DFT results

| Compound | Symmetry | System | experiment | Theory | Remark | Result |
|---|---|---|---|---|---|---|
| Co2CaO4 | Cmcm | -1.5% biaxial strain in the (001) plane | - | MACE-MPA-0 (machine-learned potential) | - | mean atomic volume 10.4 Å³ per atom |
| Pt6FeMn | P4/mmm | on the lattice of MnFeNi6 | - | BLYP | - | N(E) within ~0.2 eV of E_F 0.918 states/eV per atom; spin polarization ratio near the Fermi energy -9.28 %; largest local spin magnetic moment μ_spin 3.225 μB |
| CsCl-type thallium(I) chloride | - | on the lattice of TlBr | unstrained TlCl (Pm-3m): smallest direct gap 3.42 eV | B3PW91 | - | calculated lowest direct band-gap energy E_dir 3.311 eV |
| zinc-blende ZnS | F-43m | +0.75% uniaxial strain along [111] | unstrained ZnS (zincblende, F-43m): band gap 3.8 eV (direct) | PBEsol | - | calculated VBM–CBM gap 2.05 eV |
| defect chalcopyrite mercury gallium selenide | - | - | - | LDA | - | directional harmonic mean hole mass ⟨1/m_h*⟩⁻¹ 0.192 m_0 |
| WMo3S6Se2 | Pmm2 | +1.2% shear strain between [100] and [001] | - | GFN1-xTB (tight binding) | doubtful: it relaxed to a cell whose proportions differ from the given one's by over 8% | E(ε) − E(0) 0.491 meV per atom; shearing stress (τ) 0.725 GPa |
| Ag2La | P6/mmm | - | - | SCAN | doubtful: it includes the strain energy of another functional's geometry | enthalpy of formation -0.33 eV atom⁻¹ |
| alpha-cristobalite SiO2 | P41212 | -1.5% uniaxial strain along [001], other dimensions held | - | SevenNet-0 (machine-learned potential) | - | softest optical mode frequency at q = 0 (negative if unstable) 41.29 cm-1 |
| ordered HfS0.5Se1.5 | P3m1 | - | - | MACE-MPA-0+D3(BJ) (machine-learned potential) | - | stiffness matrix element C44 10.73 GPa; isotropic Poisson ratio (VRH) 0.206 |
| Th3Ge2 | P4/mbm | -1.5% biaxial strain in the (001) plane | - | PBEsol | - | N(E) within ~0.2 eV of E_F 0.863 states/eV per atom; E(ε) − E(0) 5.465 meV per atom; average in-plane stress (tensile positive) -2.200 GPa |
| hcp iron | - | +2.25% biaxial strain in the (10-10) plane | unstrained Fe (Im-3m): volume 11.78 Å³/atom (298 K, diffraction) | r2SCAN | doubtful | mean atomic volume 10.2 Å³ per atom |
| TeMoO6 | P4/mmm | - | - | PBEsol | doubtful | N(E) within ~0.2 eV of E_F 0.118 states/eV per atom |
| TiSi3C4 | P-4m2 | - | - | MACE-MPA-0 (machine-learned potential) | - | modulus of rigidity (Hill average) 90.44 GPa; E_VRH 232.6 GPa; stiffness matrix element C11 352.3 GPa; stiffness matrix element C12 33.77 GPa; stiffness matrix element C13 143.1 GPa; stiffness matrix element C33 291.3 GPa |
| lead(II,IV) oxide | P42/mbc | -1% uniaxial strain along [100] | - | PBEsol | - | directional harmonic mean hole mass ⟨1/m_h*⟩⁻¹ 1.084 m_0; E(ε) − E(0) -0.001 meV per atom; σ_uniaxial (tensile > 0) 0.024 GPa |
| antimony sulfide | - | ultrathin sheet, -0.5% biaxial strain in its plane | - | PBEsol+D3 | - | electron affinity (EA) 5.13 eV |
| Sn2GeC2 | R3m | - | - | PBE | - | density 6.311 g cm⁻³; average nearest-neighbor distance ⟨d_NN⟩ 2.104 Å; cell parameter a 3.138 Å; c-axis lattice parameter 61.85 Å; mean distance d_avg of the 4 nearest atoms from the C site 1.976 Å |
| ordered InTe0.5Se0.5 | R3m | - | - | PET-OMAD-S+D3(BJ) (machine-learned potential) | - | bulk modulus 32 GPa |
| CaPd5 | P6/mmm | +1.6% biaxial strain in the (0001) plane | - | PBEsol | without LO-TO splitting | ω_max(Γ) 261 cm-1 |
| Zr2PbBaS6 | P4/mmm | - | - | PBEsol | doubtful | directional harmonic mean hole mass ⟨1/m_h*⟩⁻¹ 0.648 m_0 |
| CdZnNBr | R3m | - | - | PBE+D3(BJ) | - | mean atomic volume 16.7 Å³ per atom |
| LuScAl2O6 | Fm-3m | - | - | PW91 | - | calculated VBM–CBM gap 1.79 eV |
| VTaZrSi6 | P2 | +1.5% uniaxial strain along [010] | - | r2SCAN | - | cell parameter a 4.741 Å; lattice parameter b 6.678 Å; c-axis lattice parameter 4.783 Å; density 6.183 g cm⁻³; average nearest-neighbor distance ⟨d_NN⟩ 2.565 Å; shortest bond length from V to its first coordination sphere 2.543 Å |
| Sn2CoFe | P2/m | - | - | PBE | - | largest local spin magnetic moment μ_spin 1.790 μB |
| Al4CuNi2Co | Pmmm | - | - | PBEsol | - | cell parameter a 2.863 Å; lattice parameter b 5.754 Å; c-axis lattice parameter 5.795 Å; density 6.049 g cm⁻³; average nearest-neighbor distance ⟨d_NN⟩ 2.477 Å |